DFT results

TaW7 (space group Im-3m) by PBEsol -> bulk modulus 314 GPa
TiNbC (space group R3m) by PET-MAD-S 1.6 (machine-learned potential) -> bulk modulus 163 GPa
barium hydride (space group Fm-3m) by PET-OMAD-S (machine-learned potential) -> bulk modulus 31 GPa
Ti6AlInC2 (space group Fm-3m) by PET-MAD-S 1.6 (machine-learned potential) -> bulk modulus 149 GPa
mercuric telluride (space group F-43m), at 4 GPa by PBEsol -> bulk modulus 62 GPa [experiment: HgTe (F-43m) at ambient pressure: bulk modulus 45.5 GPa]
OsO2 (space group P42/mnm), at 5 GPa by PET-OMAD-S (machine-learned potential) -> bulk modulus 308 GPa
K4HCl3 (space group Pm-3m) by PET-OMAD-S (machine-learned potential) -> bulk modulus 17 GPa
La3YN (space group Pm-3m) by MACE-MPA-0 (machine-learned potential) -> bulk modulus 48 GPa
rock-salt CaS (space group Fm-3m), -1% uniaxial strain along [001] by PBEsol -> bulk modulus 64 GPa [experiment: CaS (Fm-3m): bulk modulus 64 GPa (high-pressure equation of state)]
antifluorite disodium oxide, at 2.5 GPa by PET-OMAD-S (machine-learned potential) -> bulk modulus 59 GPa [experiment: Na2O (Fm-3m) at ambient pressure: bulk modulus 55.6 GPa (synchrotron powder X-ray diffraction in a diamond anvil cell)]
RuRh2Al3 (space group P-3m1) by PET-OMAD-S (machine-learned potential) -> bulk modulus 195 GPa
Cu3SbTe4 (space group P-43m) by LDA -> bulk modulus 59 GPa
rock salt tin(II) telluride (space group Fm-3m), at 3 GPa by PBEsol -> bulk modulus 61 GPa [experiment: SnTe (Fm-3m) at ambient pressure: bulk modulus 37.8 GPa (isotropic average of measured elastic constants)]
Na3Sc2InS6 (space group C2/m) by PBEsol -> bulk modulus 54 GPa
SnSi3O8 (space group Immm) by PBEsol -> bulk modulus 256 GPa
rock salt scandium phosphide by PET-OMat-S (machine-learned potential) -> bulk modulus 91 GPa
NaCl-type tin arsenide by PBEsol -> bulk modulus 74 GPa
TiNbCP (space group P4/mmm) by MACE-MPA-0 (machine-learned potential) -> bulk modulus 211 GPa
AlBNAs (space group R3m) by rev-vdW-DF2 -> bulk modulus 148 GPa
BAl2PAs2 (space group P3m1) by PBEsol -> bulk modulus 88 GPa
Na5Li3Te4 (space group P-43m) by PBEsol+D3(BJ) -> bulk modulus 25 GPa
NaBi (space group P4/mmm) by r2SCAN -> bulk modulus 33 GPa
B1 strontium sulphide, +3.6% biaxial strain in the (001) plane by PBEsol -> bulk modulus 40 GPa [experiment: unstrained SrS (Fm-3m): bulk modulus 58 GPa (powder)]
SnSi5 (space group I-4m2) by PET-OMAD-S (machine-learned potential) -> bulk modulus 76 GPa